crystal & symmetry & system & measured & functional & calculated band gap [eV] \\
\hline
CsPbAs & R3m & - & - & HSE06 & 0.7 \\
SnHgSe$_2$ & R3m & nanosheet, 2L & - & HSE06+D3(BJ) & 0.2 \\
TiSn$_2$S$_2$SeTe$_3$ & P1 & - & - & HSE06+D3(BJ) & 0.0 \\
Zn$_5$Se$_2$Te$_3$ & Imm2 & - & - & HSE06 & 1.8 \\
V11Ru & Immm & - & - & SOGGA & 0.0 \\
Hf$_2$Ge & I4/mcm & - & band gap 0 eV (metallic, no gap) & OFR2 & 0.0 \\
Na4UO5 & I4/m & (001) surface, 9.2 Å film & - & HISS+SOC & 4.3 \\
NbCrMo$_4$ & P2/m & - & - & LDA & 0.0 \\
Ba$_3$SrPBr$_5$ & Imm2 & - & - & optB88-vdW & 2.0 \\
KSrRhH$_6$ (110) surface & F-43m & 10.8-Å-thick slab & - & HISS & 4.8 \\
Mg$_3$Pd$_3$Ga$_2$ & Cmcm & - & - & HSE12s & 0.0 \\
Ca2Mg3Y & P4/mmm & (110) surface, 8.1 Å film & - & HSE06 & 0.0 \\